Crystal  Space group  System  Method  Volume [A^3/atom]  experiment
La$_{2}$AlSbTe$_{6}$  Cm  -  HSE06+D3(BJ)  33.5  -
Hf$_{2}$MoFe  Fm$\bar{3}$m  -  MACE-MPA-0 (machine-learned potential)  17.0  -
HfGe$_{3}$O$_{8}$  P2/m  -  r2SCAN meta-GGA  10.1  -
AlB2-type ScB2  P6/mmm  -  DFT (PBEsol)  9.8  volume = 10.08 Å³/atom (diffraction)
Na$_{2}$AcYTe$_{2}$S$_{2}$  P2/m  -  PET-OMat-S (machine-learned potential)  31.0  -
AlSiCN  P3m1  biaxially strained by +1.2% in the (0001) plane  r2SCAN meta-GGA  10.6  -
Be$_{3}$ZnSeTe$_{3}$  R3m  -  r²SCAN+rVV10  22.5  -
NiCu$_{2}$In  P4/mmm  -  TPSS  13.3  -